Simulation summary

Formula	Symmetry	Case	Method	Remark	Result	expt.
palladium tin fluoride PdSnF6	R-3, #148	+1.5% biaxial strain in (0001), no Poisson relaxation	vdW-DF-cx	-	density of states within about 0.2 eV of the Fermi energy 0.818 states/eV per atom	-
Mg2ZnO3	I4/mmm	at 16 GPa	PET-MAD-S 1.6 (machine-learned potential)	-	average volume per atom 8.7 Å3/atom	-
Pt3Cu2 intermetallic	R-3m, #166	-	HSE06	without LO-TO splitting	highest optical phonon frequency at Γ 229 cm^-1	-
vanadium aluminium carbide	R3m, #160	-	r²SCAN+rVV10	-	enthalpy of formation -0.60 eV/atom	V2AlC (P63/mmc): formation enthalpy = -188 kJ/mol (give or take 0.037, at 298 K, from a reaction's equilibrium temperature)